Crystal	Space group	System	Functional	Result	measured
PbO	-	sheet	PBEsol	electron affinity (EA) 2.1 eV	-
CdBaOS	R3m	-	PBE	formation energy per atom -1.4 eV atom⁻¹	-
L11 PtCo	R-3m	-	EAM (force field)	modulus of rigidity (Hill average) 67.27 GPa; E_VRH 184.2 GPa; relative energy E_rel (reference: P4/mmm structure) 41.17 meV/atom; Hill-averaged Poisson ratio 0.369; speed of sound (longitudinal, polycrystalline) 4.453 km/s; S-wave velocity of the polycrystalline material 2.029 km/s	PtCo (phase not stated): Young's modulus = 196.13 GPa (tempered after quenching, partly ordered)
CO2	C2221	-	HSE06@PBE	calculated energy band gap 9.3 eV	-
HgCdSSe	R3m	-	HSE06	calculated direct band gap 0.457 eV	-
Ag3As	Pmm2	ε_biax = -1% in the (001) plane	r²SCAN	electronic density of states near the Fermi level (within about 0.2 eV) 0.289 states/eV per atom; mean carrier speed at the Fermi energy 7.984 10⁵ m/s; E(ε) − E(0) 1.060 meV/atom; average in-plane stress (tensile positive) -0.993 GPa	-
WNbS2Se2	P3m1	-	optB88-vdW	lowest ω_opt(Γ) (< 0 if imaginary) 22.42 cm^-1	-
In2ClBr	P4/mmm	-	MACE-MPA-0 (machine-learned potential)	formation energy per atom -0.8 eV atom⁻¹	-
Mg3H4O5	P-3m1	-	PBEsol+D3	hole effective mass (harmonic mean over directions) 1.176 m_0	-
Ge2SeTe	Cm	Cm ordering, 39% unlike pairs	r²SCAN	hole effective mass (harmonic mean over directions) 0.279 m_0	-
LiBiBr4	-	sheet, +1% biaxial strain in its plane	PBE	calculated direct band gap 2.651 eV	-
SnCuBaTe4	I-4	-	PET-OMat-S (machine-learned potential)	volume per atom 34 Å^3/atom	-
MgGeO3	C2/m	-0.75% axial strain in the [100] direction	PBE	lattice parameter a 12.78 Å; lattice parameter b 3.072 Å; cell length c 5.854 Å; density 4.277 g cm⁻³; mean nearest-neighbor separation 1.821 Å; shortest bond length from Ge to its first coordination sphere 1.732 Å	unstrained MgGeO3 (ilmenite, R-3): density = 4.97 g/cm³
Ti2SrPbO6	Fm-3m	-	LDA	formation energy per atom -3.1 eV atom⁻¹	-
GaAlAs2	C222	+1.5% biaxial strain in the (010) plane	GFN1-xTB (tight binding)	volume per atom 23 Å^3/atom	-
TiZrPb2O6	Pmm2	ε_biax = -0.75% in the (100) plane	PBE	E(ε) − E(0) 0.978 meV/atom; average in-plane stress (tensile positive) -1.281 GPa	-
omega-Ta	P6/mmm	-	EAM (force field)	volume per atom 17 Å^3/atom	Ta (P-421m): volume = 18.34 Å³/atom (diffraction)
1T-VS2	P-3m1	on the lattice of TaS2	LDA	calculated energy band gap 0.0 eV	-
Eu6O4Cl3Br	Pmn21	-	PBE+U	magnetic moment per atom 3.0 μB per atom	-
PtPdGeSi	P21/m	+1% biaxial strain in the (100) plane	optB88-vdW	volume per atom 17 Å^3/atom	-
Li4AsH	I41/a	-0.75% uniaxial strain along [001]	PW91	hole effective mass (harmonic mean over directions) 0.962 m_0	-
Si3CGe2	Cm	under biaxial strain of +2% in the (010) plane, other dimensions fixed	PBEsol	electronic density of states near the Fermi level (within about 0.4 eV) 0.158 states/eV per atom; average in-plane stress (tensile positive) 4.553 GPa	-
VNa3O4	I-42m	-	r²SCAN	formation energy per atom -2.3 eV atom⁻¹	VNa3O4 (phase not stated): formation enthalpy = -1756 kJ/mol (298 K)
NaCl-type ScAs	-	-	PBE	density 4.816 g cm⁻³; mean nearest-neighbor separation 2.744 Å; lattice parameter a 5.489 Å; ⟨dNN⟩ (As site, 6-fold coordination) 2.744 Å	a = 5.464 Å (NaCl type, 298 K)